Computed values

Formula, Symmetry, Case, observed, Functional, Remark, Result
rock salt GaN, Fm-3m, -, GaN (P63mc): density = 6.1 g/cm³ (298 K), DFT-LDA, -, density 7.585 g/cm³; mean nearest-neighbour distance 2.093 Å; a-axis length 4.185 Å; shortest Ga nearest-neighbor distance 2.093 Å
trigonal ordered In0.5Ga0.5N, P3m1, -, "In0.5Ga0.5N (alloy, wurtzite, P63mc): band gap = 1.75 eV (film, 295 K, optical absorption)", r²SCAN, -, theoretical lowest direct bandgap 0.659 eV
tetragonal ordered Sn0.125Ge0.125Si0.75, P-42m, under uniaxial strain of +0.75% in the [110] direction, -, rSCAN, -, theoretical band-gap energy 0.33 eV
orthorhombic ordered Sr0.75Ca0.25Se, Cmmm, -, -, r²SCANh, -, theoretical band-gap energy 3.21 eV
rhombohedral Al4PAs2Sb, R3m, under uniaxial strain of +1% in the [0001] direction, -, GFN1-xTB (tight binding), without LO-TO splitting, highest optical phonon frequency at Γ 406 cm^-1
orthorhombic PtZnO3, Cmcm, under 6 GPa pressure, -, GGA-PBE, doubtful, m_h* (harmonic average over directions) 1.438 m0
tetragonal GeBiSbS4, I-4m2, under 4 GPa pressure, -, DFT-LDA, -, V/N 21.6 Å³/atom
Ba2AlTaO6, P4/mmm, "+2% biaxial strain in the (001) plane, other dimensions held", -, GGA-PBEsol, -, mean nearest-neighbour distance 2.157 Å; shortest Al–neighbor distance in the first coordination shell 2.034 Å; maximum first-shell Al–neighbour separation r_max 2.041 Å
monoclinic Ta3LaO9, C2/m, -, -, GGA-PBEsol, doubtful, m_h* (harmonic average over directions) 1.633 m0
trigonal Al2GaAs2P, P3m1, -, -, PET-OMAD-S (machine-learned potential), -, Voigt–Reuss–Hill shear modulus 38.14 GPa; E_Hill 97.02 GPa; elastic stiffness c11 130.3 GPa; elastic stiffness c12 46.30 GPa; elastic stiffness c13 36.94 GPa; elastic stiffness c33 137.2 GPa
cubic Sc2CdO4, Fd-3m, -, -, WC, -, CBM effective mass 0.35 m0
orthorhombic Ag2AuSb3, Amm2, -, -, GGA-PBE, doubtful: it includes the strain energy of another functional's geometry, enthalpy of formation 0.18 eV atom⁻¹
tetragonal InBN2, P-4m2, under uniaxial strain of +1.5% in the [110] direction, -, GGA-PBE, -, a-axis length 2.959 Å; c-axis lattice parameter 4.683 Å; density 6.224 g/cm³; mean nearest-neighbour distance 1.796 Å; shortest B–neighbor distance in the first coordination shell 1.684 Å; maximum first-shell B–neighbour separation r_max 1.684 Å
orthorhombic Co2Ru2NbTa, Imm2, -, -, MACE-MPA-0 (machine-learned potential), -, V/N 14.1 Å³/atom
monoclinic ordered Sn0.5Si0.5O2, C2, -, -, GGA-PBE, -, V/N 18.4 Å³/atom
tetragonal Li4Fe4As3Bi, P4mm, under uniaxial strain of -2.4% in the [001] direction, -, MACE-MPA-0 (machine-learned potential), -, total energy per atom referenced to zero strain 2.321 meV per atom; uniaxial tensile stress (negative in compression) -1.999 GPa